Simulation summary

Crystal & Space group & Method & Volume [Å³/atom] & lab value \\
\hline
zinc-blende TiC & - & PET-OMAD-S (machine-learned potential) & 12.9 & TiC (Fm-3m): volume 10.13 Å³/atom (diffraction) \\
Cu$_{2}$As & No. 129 & MACE-MPA-0 (machine-learned potential) & 14.5 & volume 14.21 Å³/atom (diffraction) \\